| Compound | Space group | Case | Functional | Remark | Result | measured |
|---|---|---|---|---|---|---|
| tetragonal MoNi9As2 | P4/mmm | (110) biaxial strain, ε = +3.6% | SevenNet-l3i5 (machine-learned potential) | - | energy relative to the unstrained cell 23.18 meV/atom; mean in-plane stress, positive in tension 8.521 GPa | - |
| rhombohedral VPbO2 | R-3m | up-up-down-down magnetic structure | HSE06 hybrid DFT | - | computed band gap 0.00 eV | - |
| AgZn5 | Cmmm | - | DFT-LDA | - | transverse speed of sound in a polycrystal 1.782 km/s; elastic Debye temperature 252.7 K | - |
| trigonal Ca2Al2Te5 | P-3m1 | - | PET-MAD-S 1.6+D3(BJ) (machine-learned potential) | - | shear modulus (Hill average) 15.31 GPa; Young's modulus (Hill average) 39.46 GPa; elastic constant C11 57.11 GPa; elastic constant C12 24.32 GPa; elastic constant C13 16.29 GPa; elastic constant C33 53.72 GPa | - |
| Hf2NbS5Te | Cm | -1.5% uniaxial strain along [100] | rev-vdW-DF2 | - | density of states within about 0.2 eV of the Fermi level 0.386 states/eV per atom; energy relative to the unstrained cell 2.001 meV/atom; uniaxial stress, positive in tension -1.850 GPa | - |
| orthorhombic Au2AlInS4 | P222_1 | - | MGGAC | - | hole mass (harmonic mean over directions) 1.120 m_e | - |
| Co3Cu3Al2 | Amm2 | - | vdW-DF2 | - | density of states within about 0.2 eV of the Fermi level 0.877 states/eV per atom; spin polarisation near the Fermi level -50.10 %; largest spin moment on one atom 0.943 μB | - |
| Cs2PoBr6 | Fm-3m | - | DD-PBE0 | - | computed smallest direct gap 4.394 eV | - |
| moncheite (PtTe2) | - | - | r²SCAN+D3(BJ) | - | density of states within about 0.2 eV of the Fermi level 0.388 states/eV per atom; mean Fermi velocity 5.631 10⁵ m/s | - |
| YbFCl | P4/nmm | - | HSE06+BSE | - | median energy of the optical transitions 10.03 eV | - |
| trigonal GeP | P-3m1 | - | r²SCAN+D3(BJ) | doubtful: it relaxed to a cell whose proportions differ from the given one's by over 8% | volume 21.7 Å³/atom | GeP (C2/m): volume = 20.75 Å³/atom (90 K, diffraction) |
| trigonal ordered Al0.5Ga0.5N | P3m1 | - | DFT (PBEsol) | - | bulk modulus 196 GPa | - |
| orthorhombic Sc2IrAgAl4 | Amm2 | (010) biaxial strain, ε = -1.5% | r2SCAN meta-GGA | - | volume 17.2 Å³/atom | - |
| orthorhombic Pb3MgS4 | Pmn2_1 | - | r2SCAN meta-GGA | - | formation energy -0.85 eV/atom | - |
| monoclinic Zr2MoTe6 | C2/m | - | rev-vdW-DF2 | - | formation energy -0.58 eV/atom | - |
| trigonal Ti2Nb2Cu3 | P3m1 | - | DFT (PBEsol) | - | formation energy -0.05 eV/atom | - |